tetragonal InZnCo2Ir2Hf2 [P-4m2] was studied in MS0, where its net magnetization equals 0.17 μB/atom.
Within HISS, monoclinic Au5Mo [P2/m] ((001) biaxial strain, ε = +0.8%) is found to have a net magnetization of 0.00 μB/atom.
tetragonal CuAuMn2N [P4/mmm] was studied in HSE06, where its net magnetization equals 0.00 μB/atom.
Within LDA, orthorhombic CrZn2S4 [Aem2] is found to have a net magnetization of 0.29 μB/atom.
Within HSE06, tetragonal Ni2Pt2Co3Mn [P-4m2] is found to have a net magnetization of 1.54 μB/atom.
trigonal Pt3WTi2 [P3m1] (pressurized to 6 GPa) was studied in r²SCAN-L, where its net magnetization equals 0.19 μB/atom.
Within r2SCAN, cubic ErOH [F-43m] is found to have a net magnetization of 1.00 μB/atom.
Within TM, tetragonal Fe9PdPt2 [P4/mmm] (ε_[001] = -0.5%, uniaxial) is found to have a net magnetization of 2.11 μB/atom.
Within PBEsol, trigonal PtRuBaO6 [P-31c] is found to have a net magnetization of 0.22 μB/atom.
rhombohedral AgTmTe2 [R-3m] was studied in HSEsol, where its net magnetization equals 0.40 μB/atom.
hexagonal PbPtU [P-62m] was studied in PBEsol, where its net magnetization equals 0.91 μB/atom.
Within LDA, U2PtC2 [I4/mmm] is found to have a net magnetization of 0.42 μB/atom.
HfVSe3Te [Pm] (spins alternating (001) planes) was studied in HSEsol, where its net magnetization equals 0.02 μB/atom.
Within PBEsol+SOC, Co2Pt [P-3m1] (+2% biaxial strain in the (0001) plane, other dimensions held) is found to have a net magnetization of 1.24 μB/atom.
Within PBEsol, monoclinic PdCo3V2 [C2] is found to have a net magnetization of 0.26 μB/atom.
monoclinic GaRuFe [Cm] was studied in optPBE-vdW (remark: not the ground state), where its net magnetization equals 0.69 μB/atom.
Within HSE06, FeNi4Zn2Sn [P4/mmm] (remark: not the ground state) is found to have a net magnetization of 0.69 μB/atom.
Within PBEsol, monoclinic Sn2Cu3NiCo2 [Pm] (ε_[001] = +1%, uniaxial) is found to have a net magnetization of 0.24 μB/atom.
orthorhombic MnLiSbO [Pmma] was studied in r2SCAN, where its net magnetization equals 0.00 μB/atom.
Within rSCAN, Heusler ZrCo2Sn [Fm-3m] is found to have a net magnetization of 0.50 μB/atom. In the lab, it shows a saturation moment per atom of 0.45 μB (polycrystal, SQUID magnetometry).
Within r2SCAN, NaAu3MnTe4 [P-43m] is found to have a net magnetization of 0.37 μB/atom.
Within r2SCAN, tetragonal Co6TaZrSc4 [I4/mmm] is found to have a net magnetization of 0.29 μB/atom.
Within r2SCAN, monoclinic Ni5Cu5Co2 [C2/m] is found to have a net magnetization of 0.54 μB/atom.
Within AM05, cubic RhCoMnHf [F-43m] (ε_[001] = +1%, uniaxial) is found to have a net magnetization of 1.22 μB/atom.
Within PBEsol, DyRuNi [Imma] (-3.6% biaxial strain in the (100) plane, other dimensions held) (remark: doubtful: the cells may be in different spin or electronic states, so their differences needn't come from the stated change) is found to have a net magnetization of 1.64 μB/atom.
Within LDA (VWN), cubic PtPu [Pm-3m] is found to have a net magnetization of 2.67 μB/atom. In experiments on PtPu (CrB type, Cmcm), the saturation moment per atom is 0.1 μB (approximate, magnetization).
orthorhombic IrMnSrAs2 [F222] (ε_[001] = -1.6%, uniaxial) was studied in PBEsol, where its net magnetization equals 0.00 μB/atom.
tetragonal Al2InVBa2S8 [P-42m] (fixed Sr2VInAl2S8 cell) was studied in LDA, where its net magnetization equals 0.14 μB/atom.
Within mBEEF, Sr2CoPd3Ga4 [P-4m2] is found to have a net magnetization of 0.16 μB/atom.
Within HSEsol, C10H8Cl2CuI2N2 [P-1] (+1.5% uniaxial strain along [100]) is found to have a net magnetization of 0.04 μB/atom.
triclinic Pt4Cr [P-1] ((100) biaxial strain, ε = -3.6%) was studied in MGGAC, where its net magnetization equals 0.00 μB/atom.
Within LDA, rhombohedral HfGaCr3Se8 [R3m] (UUD spin structure) is found to have a net magnetization of 0.23 μB/atom.